| formula | space group | system | experiment | functional | result |
|---|---|---|---|---|---|
| orthorhombic ordered Ga0.4Al0.6P0.8As0.2 | Imm2 | at 2 GPa | - | PET-OMAD-S (machine-learned potential) | lowest optical phonon at the zone centre (negative if imaginary) 70.20 cm⁻¹ |
| w-aluminum nitride | - | +0.5% uniaxial strain along [0001] | unstrained AlN (P63mc): thermal conductivity 285 W/(m K) (295 K), thermal conductivity 170 W/(m K) (packaging material); unstrained AlN (wurtzite, P63mc): thermal conductivity 260 W/(m K) | r²SCAN | lowest optical phonon at the zone centre (negative if imaginary) 248.2 cm⁻¹; mean lattice thermal conductivity at 300 K 322.8 W/(m K); lattice thermal conductivity across the c axis at 300 K 335.4 W/(m K); lattice thermal conductivity along the c axis at 300 K 297.6 W/(m K); mean lattice thermal conductivity at 300 K with a single isotope of each element 323.2 W/(m K) |
| orthorhombic LaYO3 | Pnma | - | - | GGA-PBEsol | lowest optical phonon at the zone centre (negative if imaginary) 61.65 cm⁻¹; mean electronic relative permittivity 4.654; long-wavelength refractive index (mean over directions) 2.157 |
| Na3MnH6 | R-3 | - | - | HSEsol | lowest optical phonon at the zone centre (negative if imaginary) -53.53 cm⁻¹ |
| tetragonal ordered Sc0.75In0.25N | I4/mmm | - | - | r²SCAN | lowest optical phonon at the zone centre (negative if imaginary) 175.9 cm⁻¹; mean lattice thermal conductivity at 300 K 17.63 W/(m K); lattice thermal conductivity across the c axis at 300 K 18.45 W/(m K); lattice thermal conductivity along the c axis at 300 K 15.99 W/(m K); mean lattice thermal conductivity at 300 K with a single isotope of each element 17.65 W/(m K) |
| tetragonal SrCdBiF | P4/nmm | +2% uniaxial strain along [110], other dimensions held | - | PET-OMat-S (machine-learned potential) | lowest optical phonon at the zone centre (negative if imaginary) 40.17 cm⁻¹ |
| tetragonal Ca3AgMg2 | P4/mmm | - | - | GGA-PBEsol | lowest optical phonon at the zone centre (negative if imaginary) 65.78 cm⁻¹; resistivity from phonons at 300 K (in the basal plane) 12.86 μΩ cm; resistivity from phonons at 300 K (along c) 14.50 μΩ cm; electron-phonon coupling constant λ 0.290; electrons' mean free path at 300 K 9.674 nm |
| trigonal KAgTiF6 | P312 | on the lattice of KAgZrF6 | - | r²SCAN | lowest optical phonon at the zone centre (negative if imaginary) 32.58 cm⁻¹; mean electronic relative permittivity 2.141; long-wavelength refractive index (mean over directions) 1.463; birefringence (extraordinary less ordinary index) -0.101 |
| triclinic Mg4Hg2Te3S3 | P1 | - | - | GGA-PBEsol | lowest optical phonon at the zone centre (negative if imaginary) 27.29 cm⁻¹ |
| orthorhombic Pb3CaTe4 | Cmmm | - | - | PET-MAD-S 1.6 (machine-learned potential) | lowest optical phonon at the zone centre (negative if imaginary) 27.54 cm⁻¹ |
| Sr2TeI2 | P-3m1 | +2% biaxial strain in the (0001) plane, other dimensions held | - | vdW-DF-cx | lowest optical phonon at the zone centre (negative if imaginary) 44.11 cm⁻¹ |
| trigonal ordered Ga0.75Al0.25P0.5As0.5 | P3m1 | +1.6% uniaxial strain along [1-100] | - | GGA-PBEsol | lowest optical phonon at the zone centre (negative if imaginary) 49.09 cm⁻¹ |